Calculated properties

orthorhombic SnSe [Pnma], nanosheet, 3-layer slab
functional: MS2
ionization potential: 4.54 eV
observed: SnSe (orthorhombic (GeS-type, Pnma)): ionisation energy 4.92 eV ((100) face, XPS secondary cut-off)

rhombohedral PdZnF₆ (palladium zinc fluoride) [R-3], (11-20)-oriented surface, 12.5 Å slab
functional: WC
ionization potential: 8.34 eV

LaOBr, (101) slab, roughly 14 angstroms thick
functional: hybrid DFT (HSE06)
ionization potential: 4.99 eV

CdSn4Te5 [I4], (100) surface, 9.8 Å film
functional: DFT (LDA)
ionization potential: 4.39 eV

Si3Ge2Sn [I-4m2], (100) surface, 4.0 Å film, hydrogen-capped
functional: WC
ionization potential: 4.58 eV

monoclinic Rb₂TeO₂F₄ [C2/m], (110)-oriented surface, 20.7 Å slab
functional: HISS
ionization potential: 7.71 eV

Cu2CrS4, sheet
functional: DFT (r2SCAN)
ionization potential: 5.58 eV

RbKSb2S4 [C2], (100) surface, 19.0 Å film
functional: r2SCAN+D3(BJ)
ionization potential: 4.86 eV

tetragonal CdSn₃Te₄ (cadmium tin telluride) [P4/mmm], (110)-oriented surface, 6.2 Å slab
functional: TASK
ionization potential: 3.94 eV

HfSeTe, neutral Hf vacancy (next to 4 Se and 2 Te) in a sheet, 27-atom cell
functional: hybrid DFT (HSE06)
remark: doubtful
ionization potential: 5.75 eV

α-PbCl2-type MnF₂, (010)-oriented surface, 10.5 Å slab
functional: DFT (LDA)
remark: not the ground state
ionization potential: 5.64 eV

cubic KSrRhH₆ (potassium strontium rhodium hydride) [F-43m], (110)-oriented surface, 5.4 Å slab
functional: hybrid DFT (HSE06)
ionization potential: 5.63 eV